First-principles data

According to PBE, ordered Sn$_{0.5}$Si$_{0.5}$HfO$_4$ (space group Pmmm, No. 47) (remark: doubtful: it includes the strain energy of another functional's geometry) has an energy of formation of -2.6 eV/atom. According to SevenNet-0 (machine-learned potential), ReTe2 (space group P63/mmc) (remark: doubtful: it includes the strain energy of another functional's geometry) has an energy relative to the R3m structure of 1.05 meV/atom. At the r²SCAN level, B2 RuAl (under an applied pressure of 2 GPa) shows a volume of 13 Å³/atom. In experiments on RuAl (Pm-3m) at ambient pressure, the volume is 13.39 Å³/atom (diffraction). At the MACE-MPA-0 (machine-learned potential) level, tetragonal zircon BiVO$_4$ ((001) in-plane biaxial strain of -1.2%) shows a volume of 15 Å³/atom. Measurements on unstrained BiVO4 (I41/amd) find a volume of 14.63 Å³/atom (diffraction). At the PBE level, a nanosheet of CdSiS$_3$ (remark: doubtful: it includes the strain energy of another functional's geometry) shows an energy of formation of -0.2 eV/atom. At the r²SCAN level, NbWCN (space group Pmm2, No. 25) ((010) in-plane biaxial strain of -3%) shows a volume of 10 Å³/atom. According to HSE06@PBE, ordered Mg$_{0.5}$Zn$_{0.5}$O (space group Cm, No. 8) (+1.2% [010] uniaxial strain) has a calculated band gap of 3.6 eV. Experiment gives Mg0.5Zn0.5O (alloy) a band gap of 4.5 eV (film, metastable solid solution). At the r²SCAN level, CdZnVO$_4$ (space group P4$_3$22, No. 95) shows a largest spin moment on one atom of 1.000 μB. At the r²SCAN level, NaFeNb$_2$O$_6$ (space group P4/mmm, No. 123) shows a density of states within about 0.2 eV of the Fermi level of 0.361 states/eV per atom, a spin polarisation near the Fermi level of -58.67 % and a largest spin moment on one atom of 3.302 μB. At the r²SCAN level, Ag$_2$In (space group P6$_3$/mmc, No. 194) shows a volume of 19 Å³/atom. At the PBE+D3(BJ) level, Re2SSe3 (space group P-3m1) shows an energy of formation of -0.2 eV/atom. According to PET-MAD-S 1.6+D3(BJ) (machine-learned potential), GaAlN2 (space group P4/mmm) has a lowest optical phonon at the zone centre (negative if imaginary) of 236.1 cm⁻¹. According to PBEsol, LaSb5O12 (space group R-3m) (-1.2% biaxial strain in the (0001) plane) has a mean electron mass of 1.18 m_e. According to SevenNet-0+D3(BJ) (machine-learned potential), TiSnO$_4$ (space group Cmmm, No. 65) (same cell size and shape as GeSnO$_4$) has a lowest optical phonon at the zone centre (negative if imaginary) of 66.50 cm⁻¹. According to rev-vdW-DF2, Ta$_2$VN$_3$ (space group R32, No. 155) has a volume of 10 Å³/atom. According to PBEsol, NaZnF$_3$ (space group Pnma, No. 62) ((001) in-plane biaxial strain of -1.5%) has a mean electron mass of 0.48 m_e. According to GFN1-xTB (tight binding), GeSn$_5$ (space group I-4m2, No. 119) (under an applied pressure of 1 GPa) has a volume of 32 Å³/atom. According to PBE, InTlNSb (space group P3m1, No. 156) has a density of states at the Fermi level of 0.426 states/eV per atom. According to PBEsol, LaNi$_2$Si$_2$ (space group I4/mmm, No. 139) has a density of 6.516 g/cm³, a mean distance to the nearest neighbour of 2.490 Å, a lattice constant a of 4.078 Å, a lattice constant c of 9.574 Å and a mean distance from the Si site to its 5 nearest neighbours of 2.371 Å. When it is measured, a = 4.112, c = 9.712 Å (polycrystal, Guinier powder X-ray diffraction). According to PBEsol+D3(BJ), L10 CuAu (space group P4/mmm, No. 123) has a calculated band gap of 0.0 eV. At the PBEsol level, VSe (space group Cmcm, No. 63) ((001) in-plane biaxial strain of +2%) shows a volume of 17 Å³/atom. Experimentally, unstrained VSe (P63/mmc) has a volume of 16.59 Å³/atom (diffraction). According to PBE, Mn$_3$Ni$_9$Ge$_4$ (space group P4/mmm, No. 123) has a lattice constant a of 5.293 Å and a lattice constant c of 6.808 Å. At the PET-OMAD-S (machine-learned potential) level, BaZrGe2Si2 (space group Imm2) shows a volume of 22 Å³/atom. According to PBEsol, VSiC$_2$ (space group P6$_3$mc, No. 186) (-0.75% [1-100] uniaxial strain) has a volume of 11 Å³/atom. According to PBE, Ti2Co3Ag (space group R-3m) has an energy of formation of 0.0 eV/atom. At the PBE level, AuCd (space group P63/mmc) shows a resistivity times mean free path, ρλ (in the basal plane) of 13.22 10⁻¹⁶ Ω m² and a resistivity times mean free path, ρλ (along c) of 13.34 10⁻¹⁶ Ω m². At the PET-MAD-S 1.6+D3(BJ) (machine-learned potential) level, HfS2 (space group Fd-3m) (+1% biaxial strain in the (111) plane) shows a volume of 23 Å³/atom. At the PET-OMat-S (machine-learned potential) level, Mg$_2$Pb (space group Fm-3m, No. 225) (-1% [110] uniaxial strain) (remark: without LO-TO splitting) shows a top optical phonon of 199 cm-1. According to PBE, Zr$_3$NbN$_4$ (space group P4/mmm, No. 123) has a volume of 12 Å³/atom. At the PBE level, SrSnO$_3$ (space group R-3, No. 148) (remark: doubtful) shows a hole mass (harmonic mean over directions) of 2.579 m_e. At the r²SCAN level, CSi$_3$O$_8$ (space group P3, No. 143) shows a volume of 13 Å³/atom. At the PBEsol level, rock-salt MgS (space group Fm-3m) (-2% biaxial strain in the (001) plane) (remark: without LO-TO splitting) shows a top optical phonon of 289 cm-1. As measured, unstrained MgS (Fm-3m) has a highest zone-centre phonon of 240 cm⁻¹ (infrared spectroscopy).